Simulation summary

[RPBE] Fe3Co2Cu7 in P-4m2, at 8 GPa: theoretical bandgap = 0.00 eV
[r²SCAN] In5GaAs6 in P-4m2: volume per atom = 27.5 Å³ per atom
[GGA-PBE] ZrTi3O8 in C222, (010) in-plane biaxial strain of +0.8%: first-shell O bond distance (max.) = 2.118 Å, strain perpendicular to the (010) plane = -1.115 %
[HSE06@PBE] cubic caesium lead bromide, uniaxially strained by +2.4% along [110], zero transverse strain: theoretical E_g (direct) = 2.406 eV
[PBE+D3(BJ)] SbI3Cl8 in P-1, +1% axial strain in the [100] direction: volume per atom = 32.1 Å³ per atom [measured: unstrained SbI3Cl8 (P-1): volume 31.29 Å³/atom (diffraction)]
[optB88-vdW] WSi in Cmmm (remark: doubtful): average Fermi velocity = 7.587 10⁵ m/s
[PET-OMAD-S (machine-learned potential)] Ag2CuSn in P21/m, +4.5% biaxial strain in the (100) plane: volume per atom = 17.2 Å³ per atom
[GGA-PBE] Pd2Co7Sn3 in P3m1 (remark: doubtful: it includes the strain energy of another functional's geometry): E_f = 0.08 eV atom⁻¹
[SevenNet-l3i5+D3(BJ) (machine-learned potential)] HfSnS2Se2 in P3m1, -0.75% axial strain in the [11-20] direction: elastic strain energy = 0.385 meV atom⁻¹, σ (uniaxial, tension positive) = -0.695 GPa
[MACE-MPA-0 (machine-learned potential)] Co2RuSi in Fm-3m: E_f = 0.00 eV atom⁻¹
[GGA-PBEsol] GaInP2 in P3m1: E_f = -0.26 eV atom⁻¹
[vdW-DF-cx] Ni3ISn2N in R3m, -1.5% axial strain in the [1-100] direction: mean density of states in a window of roughly ±0.2 eV centred on E_F = 0.469 states/eV per atom
[PET-MAD-S 1.6 (machine-learned potential)] HfRe2 in P6_3/mmc: volume per atom = 17.0 Å³ per atom
[EAM (force field)] alpha-Zr in P63/mmc, -3% biaxial strain in the (10-10) plane: softest optical mode frequency at q = 0 (negative if unstable) = 79.32 cm⁻¹
[LDA] CuMn2BiTe4 in Cm, (010) in-plane biaxial strain of +4.5%: maximum site-projected spin moment = 4.595 μB
[PET-OMAD-S+D3(BJ) (machine-learned potential)] Al2GaNP2 in P3m1, at 4.5 GPa (remark: without LO-TO splitting): highest phonon wavenumber at q = 0 (without LO–TO splitting) = 711 cm⁻¹
[PET-MAD-S 1.6+D3(BJ) (machine-learned potential)] LiSbO2 in P3m1, under 1 GPa pressure (remark: doubtful: it relaxed to a cell whose proportions differ from the given one's by over 8%): volume per atom = 15.6 Å³ per atom
[PET-OMAD-S (machine-learned potential)] GaAl3N4 in P-43m, (001) in-plane biaxial strain of +1%: elastic strain energy = 1.805 meV atom⁻¹, ⟨σ_∥⟩ (tension positive) = 2.624 GPa
[GGA-PBEsol] Sn2Si3 in C2/m, +1.2% shear strain between [001] and [010]: theoretical E_g (direct) = 0.195 eV
[GGA-PBEsol] Pt5TlSi in P4/mmm, (001) in-plane biaxial strain of +2.25%: a-axis length = 4.048 Å, c = 6.976 Å, mass density = 17.55 g/cm3, mean nearest-neighbour distance = 2.580 Å, minimum first-shell distance around Si = 2.467 Å, first-shell Si bond distance (max.) = 2.467 Å
[revPBE] VSe2, sheet: mean density of states in a window of roughly ±0.2 eV centred on E_F = 0.498 states/eV per atom, spin polarization near E_F = 81.47 %, maximum site-projected spin moment = 1.417 μB
[r2SCAN0] AlCdInO4 in R3m: theoretical E_g (direct) = 3.699 eV
[r²SCAN] YAu2 in I4/mmm: softest optical mode frequency at q = 0 (negative if unstable) = 72.16 cm⁻¹
[WC] β-brass (CuZn), (110) in-plane biaxial strain of -3.6%: mean density of states in a window of roughly ±0.2 eV centred on E_F = 0.240 states/eV per atom, average Fermi velocity = 13.20 10⁵ m/s
[GGA-PBE] Sr3SnO4, sheet: a-axis length = 4.987 Å, cell length b = 5.144 Å, mean nearest-neighbour distance = 2.316 Å, thickness excluding van der Waals radii = 2.647 Å
[PET-OMat-S (machine-learned potential)] KRbCu2F6 in Fm-3m: volume per atom = 13.9 Å³ per atom
[revPBE] V2Se5 in I4/mmm, under 2 GPa pressure: volume per atom = 34.4 Å³ per atom
[GGA-PBE] HfCrN in Cmmm, +3.38% [100]/[001] shear strain: mean nearest-neighbour distance = 2.036 Å, minimum first-shell distance around Hf = 2.220 Å, first-shell Hf bond distance (max.) = 2.224 Å
[GGA-PBEsol] wurtzite cadmium monoxide in P6_3mc, (11-20) in-plane biaxial strain of +1%: a-axis length = 3.652 Å, c = 5.744 Å, mass density = 6.507 g/cm3, mean nearest-neighbour distance = 2.194 Å, minimum first-shell distance around Cd = 2.194 Å, first-shell Cd bond distance (max.) = 2.216 Å [measured: unstrained CdO (cubic, Fm-3m): density 8150 kg/m³ (298 K)]
[SevenNet-0 (machine-learned potential)] beta-cobalt monoaluminide, uniaxially strained by +4.5% along [111], zero transverse strain: softest optical mode frequency at q = 0 (negative if unstable) = 190.0 cm⁻¹
[PET-OMat-S (machine-learned potential)] Ga6AlN3As4 in R3m: modulus of rigidity (Hill average) = 38.72 GPa, Young's modulus E in the Hill approximation = 99.74 GPa, elastic constant C11 = 121.1 GPa, elastic constant C12 = 54.04 GPa, elastic constant C13 = 45.27 GPa, elastic constant C33 = 181.7 GPa
[PBE+D3(BJ)] lithium metaarsenate in R3m: softest optical mode frequency at q = 0 (negative if unstable) = -87.05 cm⁻¹